La4Pt in I4/m, neutral La interstitial, 25-atom cell by r²SCAN -> maximum change in position of a host atom 2.412 Å
tetragonal Sc4Ru3Pd in P4/mmm, tetragonal, neutral Ru vacancy (V_Ru) (site 1 of 3), supercell size: 32 atoms by r²SCAN+SOC -> DOS within ~0.4 eV of EF 0.548 states/eV per atom
rhombohedral HfZrSnS6 in R3, rhombohedral, atomically thin sheet, thickness of 3 layers by HSE12 -> theoretical band gap 1.88 eV
hexagonal Ru7Ni3 in P-6m2, hexagonal by MACE-MPA-0 (machine-learned potential) -> compression modulus 273 GPa
TiGeO4, (100) slab, with a thickness of about 9 Å, orientation given in the ordered crystal's own axes by HSE12s+SOC -> theoretical lowest direct band-gap energy E_dir 4.793 eV
Ir8Al7Co in Fd-3m, far pair by CHGNet 0.3.0 (machine-learned potential) -> pair interaction energy (negative = attractive) 0.100 eV
tetragonal Ba2CdH6 in I4/mmm, tetragonal by r²SCAN -> cell parameter a 4.232 Å, c-axis lattice parameter 14.94 Å
monoclinic ordered Cs0.5KNa0.5AuAs in Pm, monoclinic by r²SCAN -> me* 0.25 m_e
monoclinic YPd4Zn8 in C2/m, monoclinic, neutral Zn vacancy (V_Zn) (site 1 of 4), supercell size: 26 atoms by r²SCAN -> DOS within ~0.4 eV of EF 0.413 states/eV per atom
B1 InN by TASK -> theoretical largest energy gap near the Fermi level 0.891 eV, theoretical ε(lowest unoccupied) − ε(highest occupied) 0.891 eV; vs experiment: InN (P63mc): band gap = 0.7 eV (photoluminescence)
cubic Ti2MoAu in Fm-3m, cubic, neutral antisite Au on the Ti sublattice (Au_Ti), supercell size: 32 atoms by r²SCAN -> DOS within ~0.4 eV of EF 0.752 states/eV per atom
hexagonal Mg14ZnSi in P-6m2, hexagonal by AM05 -> DOS within ~0.4 eV of EF 0.410 states/eV per atom
tetragonal IrAu2Zn5(100) slab in I4/mmm, tetragonal, film 10.0 angstroms in thickness by r²SCAN -> mean distance to the closest neighbouring atom 2.589 Å, closest atom–atom distance 2.510 Å
tetragonal FePd2Au in P4/mmm, tetragonal, Al substituting for Fe (Al_Fe), 1 of 8 replaced by r²SCAN -> DOS within ~0.4 eV of EF 0.561 states/eV per atom, spin polarisation near the Fermi level -53.34 %, total spin magnetic moment of the cell 26.46 μ_B, maximum site-projected spin moment 3.336 μ_B
PtSbAs in P213 by N12-SX -> theoretical band gap 0.60 eV
monoclinic PbCuF4(010) slab in C2/m, monoclinic, film 11.5 angstroms in thickness by GGA-PBEsol (remark: doubtful: the cells may differ in a second way, such as a distortion that only some of them made, so their differences needn't come from the stated change) -> E_vac − E_CBM 6.50 eV